Calculated properties

revPBE+D3(BJ) gives cadmium replacing indium (CdIn) in rhombohedral indium gallium oxide InGaO3 (space group R3c, No. 161) (25% Cd substitution) a calculated maximum gap around the Fermi energy of 1.660 eV and a calculated energy gap between occupied and unoccupied states of 0.000 eV. When undoped InGaO3 (β-Ga2O3 type, C2/m) is measured, the band gap is 3.3 eV (approximate).

HSEsol predicts that a neutral missing selenium atom (VSe) in trigonal HgZnSeTe (space group P3m1, No. 156) (36-atom supercell) has a calculated maximum gap around the Fermi energy of 1.017 eV and a calculated energy gap between occupied and unoccupied states of 1.017 eV.

HSE06@PBE predicts that orthorhombic Ta2O5 (tantalum(V) oxide) (space group Cmmm, No. 65) has a calculated maximum gap around the Fermi energy of 3.950 eV and a calculated energy gap between occupied and unoccupied states of 3.950 eV. In the lab, Ta2O5 (Amm2) shows a band gap of 4.0 eV (powder, diffuse reflectance).

r²SCANh gives Ga3AlO6 (space group R3) a calculated maximum gap around the Fermi energy of 5.113 eV and a calculated energy gap between occupied and unoccupied states of 5.113 eV. In experiments on Al0.5Ga1.5O3 (alloy, monoclinic beta, C2/m), the band gap is 5.15 eV (film, XPS energy loss onset).

r2SCAN gives titanium replacing scandium (TiSc) (site 1 of 3) in monoclinic scandium aluminum nitride Sc5AlN6 (space group C2/m, No. 12) (substitution level 1/10) a calculated maximum gap around the Fermi energy of 0.406 eV and a calculated energy gap between occupied and unoccupied states of 0.000 eV.

HSE06@PBE gives rhombohedral Al2CS (space group R3m, No. 160) a calculated maximum gap around the Fermi energy of 1.723 eV and a calculated energy gap between occupied and unoccupied states of 1.723 eV.

HSE06 gives AgCuHgI4 (space group P222) (remark: doubtful) a calculated maximum gap around the Fermi energy of 1.661 eV.

PBEsol predicts that Bi substituting for Ge in rutile GeO2 (space group P42/mnm) (1 in 8) has a calculated maximum gap around the Fermi energy of 0.279 eV and a calculated energy gap between occupied and unoccupied states of 0.000 eV. In experiments on undoped GeO2 (rutile, P42/mnm), the band gap is 4.68 eV.

HSE06@PBE predicts that Ga3PAs2 (space group P3m1) has a calculated maximum gap around the Fermi energy of 1.614 eV and a calculated energy gap between occupied and unoccupied states of 1.614 eV.

HSE06@PBE gives a neutral native oxygen interstitial (O_i) in low quartz (silicon dioxide) (27-atom supercell) a calculated maximum gap around the Fermi energy of 7.335 eV and a calculated energy gap between occupied and unoccupied states of 7.335 eV. Measurements on undoped SiO2 (quartz, P3121) find a band gap of 9.0 eV (approximate).

HSE06@PBE gives monoclinic H6AlO4Cl (space group C2/c, No. 15) a calculated maximum gap around the Fermi energy of 7.066 eV and a calculated energy gap between occupied and unoccupied states of 7.066 eV.

BLYP gives NaBiF4 (space group R-3m) a calculated maximum gap around the Fermi energy of 4.587 eV and a calculated energy gap between occupied and unoccupied states of 4.587 eV.

r2SCAN gives rock-salt LiCl (space group Fm-3m) a calculated maximum gap around the Fermi energy of 7.525 eV and a calculated energy gap between occupied and unoccupied states of 7.525 eV. As measured, it has a band gap of 9.4 eV (NaCl structure).

HSE06 gives rhombohedral MgGeN2 (magnesium germanium nitride) (space group R3m, No. 160) a calculated maximum gap around the Fermi energy of 1.303 eV and a calculated energy gap between occupied and unoccupied states of 1.303 eV. Experimentally, MgGeN2 (Pna21) has a band gap of 4.28 eV (film, optical transmittance).

r2SCAN gives monoclinic magnesium zinc sulfide Mg3Zn5S8 (space group Pm, No. 6) a calculated maximum gap around the Fermi energy of 2.978 eV and a calculated energy gap between occupied and unoccupied states of 2.978 eV.

PBEsol predicts that a neutral Ga vacancy in GaAl3O6 (space group R3) (40-atom cell) has a calculated maximum gap around the Fermi energy of 4.546 eV and a calculated energy gap between occupied and unoccupied states of 0.000 eV. In the lab, GaAl3O6 (alloy, R-3c) shows a band gap of 7.88 eV (film, XPS energy-loss onset).

HSE03 predicts that a neutral missing oxygen atom (VO) (5-fold site) in rhombohedral BaSrTi2O6 (BST 50/50) (space group R3m, No. 160) (40-atom supercell) (remark: doubtful: the moment doesn't fit the electron count, so bands are partly filled on this k-mesh) has a calculated maximum gap around the Fermi energy of 2.300 eV, a calculated energy gap between occupied and unoccupied states of 0.000 eV, a net spin magnetic moment per cell of 1 μ_B and a largest local spin magnetic moment μ_spin of 0.136 μ_B. Experiment gives Ba0.5Sr0.5TiO3 (alloy, Pm-3m) an optical gap of 3.2 eV (film, spin-coated at 8000 rpm on Si(100), annealed 850 C, reflectance Tauc plot).

LDA gives a neutral O vacancy in MgZnO2 (space group R-3m) (52-atom cell) a calculated maximum gap around the Fermi energy of 1.775 eV and a calculated energy gap between occupied and unoccupied states of 1.775 eV. In experiments on MgZnO2 (alloy, P63mc), the band gap is 4.5 eV (film).

r²SCAN+rVV10 predicts that a neutral missing indium atom (VIn) in rhombohedral scandium indium nitride ScInN2 (space group R-3m, No. 166) (+2% equibiaxial strain in (0001) ∥ cubic {111}, supercell size: 28 atoms) has a calculated maximum gap around the Fermi energy of 2.105 eV and a calculated energy gap between occupied and unoccupied states of 0.000 eV.

PBE gives a neutral missing silicon atom (VSi) (site 1 of 3) in monoclinic Ge3Si3N8 (space group Pm, No. 6) (28-atom supercell) a calculated maximum gap around the Fermi energy of 2.136 eV and a calculated energy gap between occupied and unoccupied states of 0.000 eV.

PBEsol+D3(BJ) predicts that antimony replacing sulfur (SbS) in monoclinic InGaSSe (space group Cm, No. 8) (substitution level 1/9) has a calculated maximum gap around the Fermi energy of 0.492 eV and a calculated energy gap between occupied and unoccupied states of 0.000 eV.

PBE gives rhombohedral Sn4S5Se3 (space group R3m, No. 160) a calculated maximum gap around the Fermi energy of 0.598 eV and a calculated energy gap between occupied and unoccupied states of 0.598 eV. When SnS1.25Se0.75 (alloy, P-3m1) is measured, the optical gap is 1.71 eV (300 K, piezoreflectance).

HSE06 predicts that trigonal gallium aluminum nitride Ga2AlN3 (space group P3m1, No. 156) has a calculated maximum gap around the Fermi energy of 3.468 eV and a calculated energy gap between occupied and unoccupied states of 3.468 eV. Experiment gives Ga2AlN3 (alloy, P63mc) a band gap of 4.09 eV (film, photoluminescence peak).

LDA (VWN) gives arsenic replacing selenium (AsSe) in orthorhombic BiSeI (bismuth selenide iodide) (space group Pnma, No. 62) (25% As substitution) a calculated maximum gap around the Fermi energy of 0.664 eV and a calculated energy gap between occupied and unoccupied states of 0.000 eV. Measurements on undoped BiSeI (Pnma) find a band gap of 1.29 eV (powder, diffuse reflectance).